{"formula": "Mg₂SeTe", "sg": "R3m, No. 160", "xc": "r²SCAN+D3(BJ)", "energy of formation [eV/atom]": -1.22}
{"formula": "Cs3F2Br", "sg": "P-3m1", "case": "-3% biaxial strain in the (10-10) plane", "xc": "PET-OMat-S (machine-learned potential)", "volume [Å³/atom]": 33.6}
{"formula": "LaSF", "sg": "P6₃/mmc, No. 194", "experimental value": "LaSF (P4/nmm): volume = 19.09 Å³/atom (diffraction)", "xc": "AM05", "volume [Å³/atom]": 19.2}
{"formula": "InAl2NP2", "sg": "Imm2", "xc": "LDA", "theoretical smallest direct gap [eV]": 0.868}
{"formula": "Au₂VZr₅", "sg": "P4̄m2, No. 115", "xc": "PBEsol", "remark": "not the ground state", "energy of formation [eV/atom]": -0.30}
{"formula": "TlCs₃F₄", "sg": "R3m, No. 160", "case": "+2% biaxial strain in the (0001) plane, other dimensions held", "xc": "HSE06", "remark": "without LO-TO splitting", "top optical phonon [cm-1]": 202}
{"formula": "Sc₂S", "sg": "P6₃/mmc, No. 194", "xc": "r²SCAN+rVV10", "volume [Å³/atom]": 20.9}
{"formula": "Sn₂GeSi", "sg": "P4̄m2, No. 115", "case": "-1% biaxial strain in the (001) plane", "xc": "GFN1-xTB (tight binding)", "energy relative to the unstrained cell [meV/atom]": 1.235, "mean in-plane stress, positive in tension [GPa]": -0.704}
{"formula": "Zr₄P₂Se₃S", "sg": "Pm, No. 6", "case": "-0.75% uniaxial strain along [100]", "xc": "r²SCAN+D3(BJ)", "volume [Å³/atom]": 21.8}
{"formula": "KSeO₂F", "sg": "P2₁/m, No. 11", "xc": "RS-DDH", "theoretical smallest direct gap [eV]": 6.668}
{"formula": "ZnCoSi", "sg": "P2₁/m, No. 11", "xc": "HISS", "density of states within about 0.2 eV of the Fermi level [states/eV per atom]": 0.280}
{"formula": "SrCO3", "sg": "C2/m", "experimental value": "SrCO3 (Pnma): volume = 12.76 Å³/atom (diffraction)", "xc": "PBEsol", "volume [Å³/atom]": 13.3}
{"formula": "SnCuYS₃", "sg": "P2₁/m, No. 11", "xc": "HSE06", "theoretical band gap [eV]": 2.09}
{"formula": "GaInCr₂O₆", "sg": "Pm, No. 6", "xc": "HSE06", "energy of formation [eV/atom]": -1.94}
{"formula": "Ga₂CdSiO₆", "sg": "R3, No. 146", "xc": "MACE-MPA-0 (machine-learned potential)", "volume [Å³/atom]": 10.3}
{"formula": "In₆Sb₂SeS₃", "sg": "Amm2, No. 38", "xc": "AM05", "remark": "doubtful: it includes the strain energy of another functional's geometry", "energy of mixing from In3SbSe2 and In3SbS2 in the I4/mmm structure [meV/atom]": 1.134}
{"formula": "ZrLiSe₂", "sg": "P3̄m1, No. 164", "case": "-0.75% uniaxial strain along [0001]", "xc": "r²SCAN", "density of states within about 0.2 eV of the Fermi level [states/eV per atom]": 0.406, "mean Fermi velocity [10⁵ m/s]": 5.165, "energy relative to the unstrained cell [meV/atom]": 0.312, "uniaxial stress, positive in tension [GPa]": -0.664}
{"formula": "CsYCdI6", "sg": "P312", "xc": "PBE0-1/3", "theoretical smallest direct gap [eV]": 4.789, "shear modulus (Hill average) [GPa]": 3.62, "Young's modulus (Hill average) [GPa]": 9.64, "elastic constant C11 [GPa]": 19.18, "elastic constant C12 [GPa]": 9.01, "elastic constant C13 [GPa]": 6.84}
{"formula": "XeF₂", "sg": "I4/mmm, No. 139", "xc": "rVV10", "remark": "without LO-TO splitting", "top optical phonon [cm-1]": 450}
{"formula": "AlZr₂N", "sg": "R3̄m, No. 166", "case": "on the lattice of Zr2InN", "xc": "WC", "density of states within about 0.2 eV of the Fermi level [states/eV per atom]": 0.414, "mean Fermi velocity [10⁵ m/s]": 4.071}
{"formula": "Na₃H₂F", "sg": "P3̄m1, No. 164", "xc": "PET-MAD-S 1.6 (machine-learned potential)", "lowest optical phonon at the zone centre (negative if imaginary) [cm⁻¹]": 109.8}
{"formula": "CdPbCaO₂Cl₂", "sg": "Cm, No. 8", "xc": "PBEsol", "shear modulus (Hill average) [GPa]": 16.74, "Young's modulus (Hill average) [GPa]": 44.57, "Poisson's ratio (Hill average)": 0.332, "longitudinal speed of sound in a polycrystal [km/s]": 3.507, "transverse speed of sound in a polycrystal [km/s]": 1.760, "elastic Debye temperature [K]": 215.4}
{"formula": "AgCsAsCl₆", "sg": "C2, No. 5", "xc": "PBEsol", "remark": "without LO-TO splitting", "top optical phonon [cm-1]": 286}
{"formula": "ZrHfIr6", "sg": "P4/mmm", "xc": "HSE06", "remark": "doubtful: it includes the strain energy of another functional's geometry", "energy of formation [eV/atom]": -0.91}